In experiments on ClF3 (P21/c), the volume is 16.09 Å³/atom (diffraction). According to r2SCAN+rVV10, ClF3 (Pnma) has a mean atomic volume of 13.8 Å3/atom.
At the r²SCAN level, SrAs (P-62m) shows a mean atomic volume of 31.0 Å3/atom.
According to r²SCAN, TbAuGe2 (Immm) has a mean atomic volume of 20.5 Å3/atom.
According to r²SCAN, Sr2As2O3Se2 (C2) has a mean atomic volume of 21.0 Å3/atom.
At the r2SCAN+U level, TlCdCrF5 (Pmmm) shows a mean atomic volume of 18.9 Å3/atom.
According to HSE06, LiNO2 (Imm2) has a mean atomic volume of 10.4 Å3/atom.
According to PBE, Li3LaAs2 (C2/m) (treated as non-magnetic) has a mean atomic volume of 19.5 Å3/atom.
According to PBE, YMnGa (P-62m) has a mean atomic volume of 20.1 Å3/atom.
At the r²SCAN level, YMnIn (Amm2) shows a mean atomic volume of 23.5 Å3/atom.
At the r2SCAN+rVV10 level, ZnMn4S5 (R3m) shows a mean atomic volume of 20.7 Å3/atom.
At the r2SCAN+rVV10 level, Zr2Ti3SiSb3 (P63/mcm) shows a mean atomic volume of 19.0 Å3/atom.
In experiments on BaFe2As2 (I4/mmm), the volume is 20.43 Å³/atom (293 K, diffraction). At the PBE level, tetragonal BaFe2As2 (I4/mmm) shows a mean atomic volume of 20.4 Å3/atom.
According to PBE, Ba3Rh4Ge4 (I-43m) has a mean atomic volume of 22.6 Å3/atom.
At the PBE level, Y3Co6Sn5 (Immm) shows a mean atomic volume of 18.5 Å3/atom.
According to r2SCAN+rVV10, Sr2Ca3Pb3 (P63/mcm) has a mean atomic volume of 35.5 Å3/atom.
At the r2SCAN+D4 level, H2As4O2S3 (P1) shows a mean atomic volume of 19.2 Å3/atom.
According to optB86b-vdW, POI3 (P21/m) has a mean atomic volume of 36.5 Å3/atom.
At the r2SCAN+rVV10 level, Rb3Mg2HgBi3 (Pmmn) shows a mean atomic volume of 35.1 Å3/atom.
As measured, BaSn2 (P-3m1) has a volume of 34.65 Å³/atom (293 K, diffraction). At the LDA level, BaSn2 (I41/amd) shows a mean atomic volume of 33.7 Å3/atom.
According to r2SCAN+D4, NH4H2PSe2 (Cmme) has a mean atomic volume of 13.8 Å3/atom.
According to r²SCAN, KPd2As2 (I4/mmm) has a mean atomic volume of 22.5 Å3/atom.
According to r2SCAN+rVV10, DySiS3 (R-3) has a mean atomic volume of 23.5 Å3/atom.
According to r2SCAN+rVV10, V2O3H(OH)2 (C2/m) has a mean atomic volume of 8.3 Å3/atom.
According to r²SCAN, Ba2GdTaO6 (Fm-3m) has a mean atomic volume of 15.5 Å3/atom.
According to r2SCAN+rVV10, HgReCl6 (R3) has a mean atomic volume of 25.7 Å3/atom.
According to r²SCAN, Sr7Co2O11 (I4/mmm) has a mean atomic volume of 14.1 Å3/atom.
At the rev-vdW-DF2 level, Ta2TeSe3 (P3m1) shows a mean atomic volume of 23.3 Å3/atom.
According to r²SCAN, Cu2FeO4 (Fd-3m) has a mean atomic volume of 10.0 Å3/atom.
When MgCl2 (P-3m1) is measured, the volume is 22.68 Å³/atom (diffraction). At the vdW-DF-cx level, MgCl2 (Pa-3) shows a mean atomic volume of 20.2 Å3/atom.
According to r²SCAN, Mn5NiGa3 (C2/m) has a mean atomic volume of 13.9 Å3/atom.
At the r²SCAN level, CuMnO3 (Im-3) shows a mean atomic volume of 9.6 Å3/atom.
According to r²SCAN, Ti2CrC2N (P-3m1) has a mean atomic volume of 9.5 Å3/atom.